{"compound": "CoNiSi4", "space_group": "R-3m", "system": "tin substituting for silicon (SnSi) (10-fold site), 1 in 16", "method": "LDA", "substitution energy [eV]": 1.74}
{"compound": "(100) ordered SrCaSi0.5Ge0.5 surface", "space_group": "Pmn21", "system": "4.9 Å film", "method": "PBE", "ionization potential [eV]": 0.58}
{"compound": "Zr2TiSnS8", "system": "ultrathin sheet", "method": "vdW-DF-C09", "electron affinity [eV]": 5.61}
{"compound": "ZnGePAs", "space_group": "R3m", "system": "neutral Zn vacancy, 28-atom cell", "method": "PBEsol", "mean outward shift of the defect site's first shell of neighbours [Å]": -0.234, "largest shift of a host atom [Å]": 0.247}
{"compound": "NaTi2O3", "space_group": "P-3m1", "system": "fluorine substituting for oxygen (FO) (6-fold site), 16.7% F", "method": "PBE", "lattice constant a [Å]": 3.032, "lattice constant c [Å]": 8.255, "mean distance from the doped site to its 6 nearest neighbours [Å]": 2.400, "change in volume per atom [%]": 3.989}
{"compound": "NbMoS2Se2", "space_group": "Pm", "method": "PBE+D3(BJ)", "density of states within about 0.2 eV of the Fermi level [states/eV per atom]": 0.440}
{"compound": "ordered W0.5Mo0.5S1.5Se0.5", "space_group": "Pm", "system": "ultrathin sheet, 2 layers", "method": "HSE06@PBE", "remark": "doubtful", "electron affinity [eV]": 4.02}
{"compound": "karrooite (MgTi2O5)", "space_group": "Cmcm", "system": "(001) surface, 10.0 Å film", "method": "PBEsol", "ionization potential [eV]": 6.13}
{"compound": "Bi2Sb4Se3Te6", "system": "tin substituting for antimony (SnSb) (site 1 of 2) in a sheet, 12.5% Sn", "method": "PBE+D3(BJ)", "computed widest gap near the Fermi level [eV]": 0.400, "computed gap between filled and empty levels [eV]": 0.000}
{"compound": "NiO", "space_group": "I4/mmm", "system": "antimony substituting for nickel (SbNi), 1 in 16", "method": "rev-vdW-DF2", "remark": "not the ground state", "lattice constant a [Å]": 2.996, "lattice constant c [Å]": 4.237, "mean distance from the doped site to its 6 nearest neighbours [Å]": 2.073, "change in volume per atom [%]": 5.792}
{"compound": "InAl2N3", "space_group": "P3m1", "method": "HSE06", "computed widest gap near the Fermi level [eV]": 1.655, "computed gap between filled and empty levels [eV]": 1.655}
{"compound": "BaSrF4", "space_group": "Pmn21", "system": "neutral Sr vacancy, 24-atom cell, from the pure elements", "method": "SevenNet-l3i5 (machine-learned potential)", "formation energy [eV]": 12.37}
{"compound": "(110) ordered Hf0.5Ti0.5Si2 surface", "space_group": "F222", "system": "8.4 Å film", "method": "PBE", "work function [eV]": 4.07}
{"compound": "CoNiCu", "space_group": "P3m1", "system": "(11-20) surface, 5.0 Å film", "method": "PBE", "surface energy [J/m²]": 2.04}
{"compound": "Sr4BiSb", "space_group": "I4mm", "method": "PET-OMat-S (machine-learned potential)", "volume [Å³ per atom]": 39.2}
{"compound": "C", "system": "nitrogen substitutional (NC) in a sheet, 1 in 32", "method": "RPBE", "computed gap between filled and empty levels [eV]": 0.000}
{"compound": "MoTiS3Te", "space_group": "P3m1", "method": "LDA", "remark": "doubtful", "density of states within about 0.4 eV of the Fermi level [states/eV per atom]": 0.490, "spin polarisation near the Fermi level [%]": 3.74}
{"compound": "Mo2CoS4", "space_group": "C2/m", "method": "MACE-MPA-0 (machine-learned potential)", "volume [Å³ per atom]": 15.3, "measured": "volume 15.82 Å³/atom (diffraction)"}
{"compound": "FeB-type TiSi", "space_group": "Pnma", "system": "(100) surface, 9.8 Å film", "method": "PBE", "density of states within about 0.2 eV of the Fermi level [states/eV per atom]": 0.577}
{"compound": "Ge2SiN4", "space_group": "Cc", "system": "neutral germanium vacancy (VGe) (site 1 of 2), 28-atom cell, from the pure elements", "method": "PET-OMat-S (machine-learned potential)", "formation energy [eV]": 7.83}
{"compound": "Mo2P2O", "space_group": "R-3m", "method": "LDA", "lattice constant a [Å]": 4.013, "lattice constant c [Å]": 18.64, "density [g/cm³]": 5.171, "mean distance to the nearest neighbour [Å]": 2.061, "shortest distance between two atoms [Å]": 1.890}
{"compound": "ordered Mg0.75Hg0.25S0.5Se0.5", "space_group": "Pmm2", "method": "PBE", "computed widest gap near the Fermi level [eV]": 1.307, "computed gap between filled and empty levels [eV]": 1.307}
{"compound": "clinopyroxene MgGeO3", "space_group": "C2/c", "method": "PBE", "lattice constant a [Å]": 9.736, "lattice constant b [Å]": 9.071, "lattice constant c [Å]": 5.234, "density [g/cm³]": 4.245, "mean distance to the nearest neighbour [Å]": 1.821, "β of the conventional cell [°]": 101.2, "measured": "a = 9.604, b = 8.937, c = 5.16 Å (298 K, X-ray powder diffraction, on the paper's own axes); MgGeO3 (ilmenite, R-3): density 4.97 g/cm³"}
{"compound": "half-Heusler TiCoAs", "space_group": "F-43m", "method": "PBE", "volume [Å³ per atom]": 14.7}
{"compound": "NiCuSi", "space_group": "F-43m", "system": "neutral silicon vacancy (VSi), 24-atom cell", "method": "PBEsol", "density of states within about 0.4 eV of the Fermi level [states/eV per atom]": 0.537}
{"compound": "MoVS4", "space_group": "Pmma", "method": "PET-MAD-S 1.6 (machine-learned potential)", "remark": "doubtful: it includes the strain energy of another functional's geometry", "formation energy [eV per atom]": -1.01}
{"compound": "ordered Mg0.375Zn0.625O", "space_group": "Pm", "method": "LDA", "computed widest gap near the Fermi level [eV]": 1.486, "computed gap between filled and empty levels [eV]": 1.486}
{"compound": "ScAlN2", "space_group": "Pmmn", "system": "(010) surface, 8.7 Å film", "method": "r2SCAN", "remark": "doubtful: it includes the strain energy of another functional's geometry", "surface energy [J/m²]": 1.15}
{"compound": "(010) HfCoNiSi2 surface", "space_group": "C2/m", "system": "7.4 Å film", "method": "MACE-MPA-0 (machine-learned potential)", "surface energy [J/m²]": 2.20}
{"compound": "Sc3AlGa4O12", "space_group": "R3", "method": "PBEsol", "volume [Å³ per atom]": 10.3}
{"compound": "GaAlO3", "space_group": "Cm", "system": "nitrogen substituting for oxygen (NO) (next to 3 Ga), 8.33% N", "method": "LDA", "net spin moment of the cell [μB]": 1, "largest spin moment on one atom [μB]": 0.703}
{"compound": "HfCo2", "space_group": "Fd-3m", "system": "neutral Hf vacancy, 24-atom cell", "method": "PBEsol", "mean outward shift of the defect site's first shell of neighbours [Å]": -0.043, "largest shift of a host atom [Å]": 0.443}